NaCl-type NaI, P = 4 GPa
functional: SevenNet-0 (machine-learned potential)
volume: 29 Å³ per atom
lab value: NaI (Fm-3m) at ambient pressure: volume = 33.90 Å³/atom (diffraction)

diamond-cubic Ge in Fd-3m
functional: DFT-LDA
volume: 22 Å³ per atom
lab value: volume = 22.63 Å³/atom (diffraction)

tetragonal Ru7Co in #123, uniaxially strained by -0.8% along [001]
functional: r2SCAN meta-GGA
volume: 13 Å³ per atom

SnWO5 in Pm, +2.4% uniaxial strain along [001]
functional: PET-OMat-S (machine-learned potential)
volume: 14 Å³ per atom

NaLi2CuTiSe4 in P-42m, -2% biaxial strain in the (001) plane
functional: GGA-PBE
volume: 25 Å³ per atom

alpha-Sn
functional: GGA-PBEsol
volume: 35 Å³ per atom
lab value: volume = 34.19 Å³/atom (diffraction)

triclinic CuMnO2 in #2, +3% equibiaxial strain in (001)
functional: MACE-MPA-0 (machine-learned potential)
volume: 13 Å³ per atom
lab value: unstrained CuMnO2 (C2/m): volume = 11.38 Å³/atom (diffraction)

HgCr4O7 in C2/c
functional: PBE+U
volume: 15 Å³ per atom

cubic AuGaSi in #216
functional: RPBE
volume: 19 Å³ per atom

Ba3ZrHf2O9 in P4/mmm
functional: MACE-MPA-0 (machine-learned potential)
volume: 15 Å³ per atom

trigonal CaNbAsO6 in #149
functional: MACE-MPA-0 (machine-learned potential)
volume: 13 Å³ per atom

hexagonal AlTlS2 in #194
functional: GGA-PBEsol
volume: 20 Å³ per atom